When Sb8Te3Se9 in Pm (ε_[010] = -1%, uniaxial) is calculated with PBE+D3(BJ), the lattice constant a is 11.45 Å, the lattice constant b is 4.011 Å, the lattice constant c is 11.99 Å, the density is 6.231 g/cm³, the mean distance to the nearest neighbour is 2.724 Å and the shortest distance from Te to its first shell of neighbours is 2.938 Å.

We ran rVV10 on AlBN2 in P-6m2 and found that its lattice constant a is 2.888 Å, its lattice constant c is 6.982 Å, its density is 2.167 g/cm³ and its mean distance to the nearest neighbour is 1.667 Å.

When TiNbO4 in Cmmm is calculated with DFT (PBEsol), the lattice constant a is 6.623 Å, the lattice constant b is 6.761 Å, the lattice constant c is 2.953 Å, the density is 5.143 g/cm³ and the mean distance to the nearest neighbour is 1.981 Å.

When GeSiC2 in P-3m1 is calculated with rev-vdW-DF2, the lattice constant a is 3.214 Å, the lattice constant c is 11.47 Å, the density is 4.035 g/cm³ and the mean distance to the nearest neighbour is 1.857 Å.

We ran DFT (PBE) on Sb2AsPO10 in C2 (ε_[001] = +1.5%, uniaxial) and found that its lattice constant a is 6.902 Å, its lattice constant b is 8.436 Å, its lattice constant c is 7.296 Å, its density is 4.425 g/cm³, its mean distance to the nearest neighbour is 1.728 Å and its shortest distance from As to its first shell of neighbours is 1.708 Å.

We ran DFT (PBEsol) on Li4H4SeSO10 in P1 (ε_[100] = +0.5%, uniaxial) and found that its lattice constant a is 4.878 Å, its lattice constant b is 5.537 Å, its lattice constant c is 8.302 Å, its density is 2.344 g/cm³, its mean distance to the nearest neighbour is 1.470 Å and its shortest distance from Li to its first shell of neighbours is 1.919 Å.

In experiments on LaAuIn (P-62m), a = 7.727, c = 4.315 Å (diffraction). We ran DFT (PBE) on LaAuIn in P-62m and found that its lattice constant a is 7.890 Å, its lattice constant c is 4.320 Å, its density is 9.638 g/cm³ and its mean distance to the nearest neighbour is 3.038 Å.

In the lab, SnS2 (P-3m1) shows a = 3.638 Å (2H) and a density of 4.49 g/cm³. We ran PBE+D3(BJ) on 1T-SnS2 and found that its lattice constant a is 3.664 Å, its lattice constant c is 5.788 Å, its density is 4.512 g/cm³ and its mean distance to the nearest neighbour is 2.580 Å.